Computed values

Crystal  Symmetry  System  experimental value  Theory  Result
BiSc6S4  Cmcm, #63  -  -  r²SCAN  formation enthalpy -1.7 eV per atom
Ca2Rh3Al5(010)  Ibam, #72  -  -  r²SCAN  electron work function 3.7 eV
Ca2NiO3Cl  P4/nmm, #129  -  -  r2SCAN+U+rVV10  Young modulus 117 GPa
ordered Ga0.5Al0.5Sb  R3m, #160  temperature: 300, carriers: holes, doping: 19  -  r2SCAN's bands with HSE06+D3's correction to the gap (with spin-orbit coupling)  calculated band gap with SOC 1.00 eV
lithium borocarbide (LiBC)  P63/mmc, #194  (0001) face  -  HSE06, as a correction to r2SCAN  IP (HSE06) 1.19 eV; electron affinity (EA) from the HSE06 hybrid functional -0.43 eV
MgGa2Al  Pnma, #62  -  -  PBEsol  modulus of rigidity 19 GPa; Young modulus 51 GPa
Hf2CN  R-3m, #166  Zn_{i}  -  r²SCAN  net cell magnetic moment change ΔM for one added Zn atom 0.00 Bohr magnetons
Y2Co3Al9(100)  Cmcm, #63  NSP calculation  -  r²SCAN  electron work function 4.0 eV
Ca2ZrTiSi2O10  P-1  -  -  HSE06  formation enthalpy -3.2 eV per atom
ThSc3As4  Cmmm, #65  -  -  r2SCAN+rVV10  formation enthalpy -1.6 eV per atom
Ba2GeTe2Se2  P21/m  -  volume 33.13 Å³/atom (diffraction)  r2SCAN+rVV10  cell volume per atom 34 Å3/atom
Li2PdAl(110)  F-43m, #216  -  -  r²SCAN  electron work function 3.8 eV